Simulation summary

Experiment gives Ga0.75Al0.25N (alloy, P63mc) a band gap of 3.95 eV (film, 106 nm, 300 K, spectroscopic ellipsometry). Within HSE06@PBE, trigonal ordered Ga$_{0.75}$Al$_{0.25}$N in P3m1 (biaxial ε$_∥$ = -2.4%, (10$\bar{1}$0) plane) is found to have a computed bandgap energy of 3.9 eV.

Ge4SSe2Te in Pm was studied in GW (G₀W₀@PBEsol), where its computed bandgap energy equals 0.8 eV.

tetragonal ZnCr$_6$GeC$_2$ in P4/mmm was studied in LAK, where its computed bandgap energy equals 0.0 eV.

Within GGA-PBE, NiSi2 in Fm-3m (-1.2% biaxial strain in the (001) plane) is found to have a computed bandgap energy of 0.0 eV.

tetragonal BiTaSc$_2$O$_8$ in I$\bar{4}$ was studied in PBE0, where its computed bandgap energy equals 3.8 eV.

tetragonal ordered Zr$_{0.5}$Hf$_{0.5}$O$_2$ in I$\bar{4}$m2 (biaxial ε$_∥$ = -1.5%, (001) plane) was studied in HSE06@PBE, where its computed bandgap energy equals 6.2 eV.

Within GGA-PBE, YTl2GaSe4 in P2/m is found to have a computed bandgap energy of 0.0 eV.

trigonal Al$_2$InPt in P$\bar{3}$m1 was studied in GGA-PBEsol, where its computed bandgap energy equals 0.0 eV.

Within r²SCAN+SOC, an atomically thin sheet of ordered W$_{0.5}$Mo$_{0.5}$Se$_2$ is found to have a computed bandgap energy of 1.4 eV.

Within GGA-PBE, monoclinic Si$_2$GeN$_4$ in P2$_1$/m (uniaxially strained by +1% along [010]) is found to have a computed bandgap energy of 3.6 eV.

trigonal MgPbSeTe in P3m1 was studied in PBE0@PBE, where its computed bandgap energy equals 1.9 eV.

trigonal SnHfS$_4$ in P$\bar{3}$m1 (biaxial ε$_∥$ = +2.4%, (0001) plane) was studied in GW (G₀W₀@PBE), where its computed bandgap energy equals 1.8 eV.

Within HSE06@PBE, an atomically thin sheet of MoTe$_2$ is found to have a computed bandgap energy of 1.7 eV.

An atomically thin sheet of PtZrS$_4$ (uniaxial strain ε$_{yy}$ = -1%, y in-plane and ⊥ shortest lattice vector) was studied in HSE06@PBE, where its computed bandgap energy equals 1.4 eV.

monoclinic ReWS$_2$Se$_2$ in Pm was studied in r²SCAN, where its computed bandgap energy equals 0.0 eV.

monoclinic SnTi$_2$Ca$_3$O$_9$ in Pm (in the unit cell of Pb$_3$Ti$_2$SnO$_9$) was studied in PBE0, where its computed bandgap energy equals 4.8 eV.

In the lab, SnS1.25Se0.75 (alloy, P-3m1) shows an optical gap of 1.71 eV (300 K, piezoreflectance). trigonal ordered SnS$_{1.25}$Se$_{0.75}$ in P3m1 was studied in r²SCAN, where its computed bandgap energy equals 0.8 eV.

Within r²SCAN, monoclinic WGeSiO$_6$ in P2 is found to have a computed bandgap energy of 1.1 eV.

trigonal ordered In$_{0.25}$Ga$_{0.75}$Se$_{0.5}$S$_{0.5}$ in P3m1 (uniaxially strained by +1.5% along [1$\bar{1}$00]) was studied in PBE+D3(BJ), where its computed bandgap energy equals 0.8 eV.

cubic ordered Sn$_{0.125}$Si$_{0.875}$ in P$\bar{4}$3m was studied in HSE06, where its computed bandgap energy equals 0.8 eV.

In3P2Sb in I-4m2 (at 1.5 GPa) was studied in GGA-PBEsol, where its computed bandgap energy equals 0.0 eV.

WMoS3Te in P3m1 (-4.5% biaxial strain in the (0001) plane, other dimensions held) was studied in LAK, where its computed bandgap energy equals 0.6 eV.

When MgSiAs2 (I-42d) is measured, the band gap is 1.83 eV. Within r²SCAN, chalcopyrite MgSiAs2 in I-42d is found to have a computed bandgap energy of 1.5 eV.

In experiments on Cs2TeCl6 (Fm-3m), the optical gap is 3.15 eV (powder, 300 K, UV-vis absorption). Within HSE06@PBE, vacancy-ordered double perovskite Cs$_2$TeCl$_6$ in Fm$\bar{3}$m is found to have a computed bandgap energy of 3.4 eV.